{"compound": "PtCuNi", "space_group": "P3m1", "method": "SevenNet-0 (machine-learned potential)", "average volume per atom [Å³/atom]": 13.0}
{"compound": "orthorhombic tridymite (silicon dioxide)", "space_group": "C2221", "system": "(010) in-plane biaxial strain of +2.4%", "method": "non-SCC DFTB (tight binding)", "average volume per atom [Å³/atom]": 14.5, "lab value": "unstrained SiO2 (C2221): volume 15.08 Å³/atom (diffraction)"}
{"compound": "AgGa2S3I", "space_group": "Cm", "method": "r2SCAN", "unit cell dimension a [Å]": 12.84, "lattice parameter b [Å]": 3.750, "unit-cell parameter c [Å]": 7.268, "D_calc [g/cc]": 4.520, "mean nearest-neighbor separation [Å]": 2.350, "conventional-cell β [degrees]": 98.95}
{"compound": "In2Al2PAs3", "space_group": "Cmm2", "system": "ε_biax = +3% in the (001) plane, all other strains zero", "method": "PBEsol", "strain energy E_s [meV/atom]": 19.01, "average in-plane stress (tensile positive) [GPa]": 3.951}
{"compound": "CuCo5", "space_group": "Cmmm", "system": "ε_biax = +2.25% in the (100) plane, all other strains zero", "method": "HSE03", "remark": "doubtful: the cells may be in different spin or electronic states, so their differences needn't come from the stated change", "DOS near E_F (about ±0.2 eV) [states/eV per atom]": 0.366, "spin polarization near the Fermi level [%]": -44.12, "largest local magnetic moment (spin contribution) [μB]": 2.123}
{"compound": "TiZrCN", "space_group": "R3m", "system": "uniaxially strained by -2.4% along [1-100]", "method": "PET-OMAD-S (machine-learned potential)", "strain energy E_s [meV/atom]": 7.500, "σ (uniaxial, tension positive) [GPa]": -9.227}
{"compound": "CoPtNiSi3", "space_group": "Pmm2", "system": "(100) in-plane biaxial strain of +1%", "method": "r2SCAN", "longest Ni bond length in the first coordination shell [Å]": 2.520, "lattice strain Δd/d_0 of the (100) planes [%]": -1.714}
{"compound": "Sc4C3", "space_group": "I-43d", "system": "(001) in-plane biaxial strain of +1%", "method": "HSE06", "average volume per atom [Å³/atom]": 13.5}
{"compound": "beta-lead monoxide", "space_group": "Pbcm", "method": "r2SCAN+rVV10", "median of the energy distribution of optical transitions [eV]": 5.285}
{"compound": "Ag2SbInSe4", "space_group": "Ama2", "method": "PBEsol", "formation energy from the elements [eV/atom]": -0.15}
{"compound": "LaMg2Si2", "space_group": "P-3m1", "method": "PBEsol", "formation energy from the elements [eV/atom]": -0.32}
{"compound": "Hf4WC2N3", "space_group": "I4mm", "method": "SevenNet-l3i5 (machine-learned potential)", "average volume per atom [Å³/atom]": 11.7}
{"compound": "MgGa2HfO6", "space_group": "R3", "system": "-1.5% uniaxial strain along [0001]", "method": "r2SCAN", "strain energy E_s [meV/atom]": 1.836, "σ (uniaxial, tension positive) [GPa]": -3.567}
{"compound": "CuFeBr2I2", "space_group": "P1", "system": "(001) in-plane biaxial strain of +2%", "method": "r2SCAN", "average volume per atom [Å³/atom]": 34.5}
{"compound": "Mg2Cd3Hg3Se2Te6", "space_group": "P1", "method": "BEEF-vdW", "remark": "doubtful: it includes the strain energy of another functional's geometry", "formation energy from the elements [eV/atom]": -0.40}
{"compound": "PbHgSe2", "space_group": "P3m1", "method": "PBEsol", "m_e* [m₀]": 0.12}